Simulation summary

GFN1-xTB (tight binding) gives orthorhombic Co₃NiSi₈ (Cmmm, no. 65) (+4.5% strain applied along the [100] axis) a mean atomic volume of 14.1 Å3/atom.
r²SCAN+D4 predicts that rhombohedral Bi₅Sb₃ (R3m, no. 160) (-1.6% strain applied along the [112̄0] axis) has a total energy per atom referenced to zero strain of 1.578 meV atom⁻¹ and an applied uniaxial stress (σ > 0 for tension) of -0.942 GPa.
GGA-PBEsol predicts that cubic BaAl₂ (Fd3̄m, no. 227) has an E_f of -0.26 eV per atom.
GGA-PBEsol gives orthorhombic MgHfO₃ (Pnma, no. 62) a ρ_calc of 7.482 g/cm3, a nearest-neighbor distance averaged over all atoms of 2.045 Å, a cell length a of 5.449 Å, a unit-cell parameter b of 7.744 Å, a unit-cell edge length c of 5.276 Å and an average nearest-neighbor distance at the 6-coordinate Hf site of 2.071 Å.
HSE06@PBE predicts that GaAlO3 (R32) (+2% biaxial strain in the (0001) plane) has a calculated Eg (direct) of 5.394 eV. When GaAlO3 (alloy, R-3c) is measured, the band gap is 6.45 eV (film, XPS energy-loss onset).
rev-vdW-DF2 predicts that monoclinic ordered GeS₀.₂₅Se₀.₇₅ (Pm, no. 6) (biaxial ε∥ = +0.5%, (001) plane) has a cell length a of 4.394 Å, a unit-cell parameter b of 3.861 Å, a unit-cell edge length c of 10.91 Å, a ρ_calc of 5.020 g/cm3, a nearest-neighbor distance averaged over all atoms of 2.541 Å and a minimum first-shell distance around Ge of 2.432 Å.
GGA-PBEsol predicts that PbZrO2Se (P4/mmm) (at 20 GPa) (remark: doubtful: the cells may differ in a second way, such as a distortion that only some of them made, so their differences needn't come from the stated change) has a me* of 0.18 mₑ.
PBE+D3(BJ) gives hexagonal GaS (P6₃mc, no. 186) a lowest Γ-point phonon frequency excluding acoustic modes (imaginary reported as negative) of 15.52 cm-1 and an ε∞ (isotropic average) of 6.538. In experiments on GaS (hexagonal, P63/mmc), the electronic permittivity is 6.7 (in the basal plane).